DFT results

Al2 Be3 C3 (R-3m, no. 166)
functional: r2SCAN
shear modulus: 152 GPa
Young's modulus: 358 GPa

Mn3 Ni1 Zr2 (P6_3/mmc, no. 194)
functional: r2SCAN
calculated band gap: 0.00 eV

Al1 B2 O6 Y1 (P6_3/m, no. 176)
functional: a fit to the RPA's screening (on r²SCAN's bands)
inverse range of the screening: 1.47 Å⁻¹

B1 Ni1 Ta1 (Pnma, no. 62)
functional: r2SCAN
magnetic moment: 0.00 μB/atom

NaCl-type LiI
functional: diffusion Monte Carlo on cohesion (with LDA's fixed nodes)
cohesive energy by diffusion Monte Carlo: 2.92 eV per atom
experiment: cohesive energy 529 kJ/mol (heats of formation)

Be6 C2 Mg1 N2 (R3m, no. 160)
functional: AFQMC on the volume (with the RPA's size correction)
bulk modulus by AFQMC: 188 GPa
volume by AFQMC: 7.60 Å³ per atom
correction by AFQMC to the volume: 0.9 %

(01-12)-oriented Ra2 Sb2 Te3 surface (R-3m, no. 166)
functional: r²SCAN+rVV10
surface energy: 0.37 J/m2

Fe3 Mn1 Ti2 (R-3m, no. 166), double counting: fixed, bands: pbesol, kelvin: 600
functional: PBEsol+DMFT at 600 K with a fixed double counting, paramagnetic
paramagnet's gap by DMFT: 0.0 eV
mass enhancement by DMFT: 2.02
electronic heat capacity coefficient γ by DMFT, per formula unit: 42.3 mJ/(mol K²)
paramagnet's largest lasting local moment along one axis by DMFT: 1.20 μB
largest instantaneous local moment along one axis by DMFT: 2.39 μB

Cd2 In1 Sb1 Te2 (Imm2, no. 44)
functional: r2SCAN
calculated band gap: 0.74 eV

(01-15)-oriented Al1 Hf2 Mn3 surface (R-3m, no. 166)
functional: r2SCAN
surface energy: 1.97 J/m2

Zn2In2Se5 (P63/mmc)
functional: r²SCAN+rVV10
formation energy: -0.65 eV/atom

Ba1 Mn1 O3 (P-6m2, no. 187)
functional: r2SCAN
largest altermagnetic splitting: 0.05 eV
lead of the best altermagnetic order over the best other: 5.1 meV per magnetic atom

As1 Fe24 S23 (P4mm, no. 99)
functional: derived from a Pourbaix diagram (r²SCAN, with tabulated energies of ions and oxides)
largest driving force per Fe atom to decompose in water at pH 0 from −0.2 to 0.2 V: 0.88 eV

Bi1 Na1 O2 (Fdd2, no. 43)
functional: r²SCAN+rVV10
formation energy: -1.49 eV/atom

Ge1 S2 (P6_222, no. 180)
functional: r²SCAN+rVV10
density: 2.60 g/cm³
energy above competing phases: 318 meV/atom
cohesive energy: 3.49 eV/atom
experiment: Ge1 S2 (phase not stated): cohesive energy 3.63 eV per atom (heats of formation); Ge1 S2 (β (low-temperature form)): density 2.99 g/cm³

Al1 In5 Nb1 (P-1, no. 2)
functional: r2SCAN
formation energy: -0.07 eV/atom

Ga2 O1 Ru1 S2 (Cm, no. 8)
functional: r²SCAN+rVV10
density: 5.28 g/cm³
energy above competing phases: 441 meV/atom
cohesive energy: 4.28 eV/atom
states at Fermi level: 0.28 per eV per atom

K1 Na2 P1 (Fm-3m, no. 225)
functional: LAK
density: 2.15 g/cm³
energy above competing phases: 30 meV/atom

Ca1 Cl2 F8 (I422, no. 97)
functional: r2SCAN
magnetic moment: 0.00 μB/atom

Ba1 Sb1 Te4 Zn1 (I4/mcm, no. 140)
functional: r2SCAN
density: 5.17 g/cm³
energy above competing phases: 206 meV/atom
cohesive energy: 2.78 eV/atom
states at Fermi level: 0.12 per eV per atom

Ir1 Os1 Ti3 (Cmcm, no. 63)
functional: r2SCAN
magnetic moment: 0.00 μB/atom

Ge2 Sb5 Sn2 (P3m1, no. 156)
functional: r²SCAN+rVV10
calculated band gap: 0.00 eV

Be1 Te2 Zn1 (Pca2_1, no. 29)
functional: r²SCAN+rVV10
formation energy: -0.49 eV/atom

Cl1 Cs1 O6 Ru1 (P1, no. 1)
functional: r2SCAN
calculated least direct gap: 0.86 eV

ThCu5Sb3 (P21/m)
functional: r²SCAN+rVV10
volume: 18.8 Å³/atom

O6 Ti1 Y3 (Pm, no. 6)
functional: r²SCAN+U
formation energy: -3.74 eV/atom

MnFe6In3GaTiO18 (Pc), (010) surface
functional: r²SCAN+U
remark: may be polar
surface energy: 0.94 J/m2

Ir1 O5 Sc2 (R-3m, no. 166)
functional: r2SCAN
volume: 14.0 Å³/atom

Mo5 N4 (Cm, no. 8)
functional: r2SCAN
magnetic moment: 0.00 μB/atom

Co1 Nb1 O6 Sn1 (P321, no. 150)
functional: r²SCAN+U+rVV10
density: 6.37 g/cm³
energy above competing phases: 26 meV/atom

B3 N1 O3 (P6_3/m, no. 176)
functional: HSE06
calculated least direct gap: 6.15 eV

HoVO4 (P4/nbm)
functional: HSE06
remark: 4f levels left out
calculated band gap: 3.72 eV
experiment: HoVO4 (I41/amd): band gap 3.79 eV (optical absorption)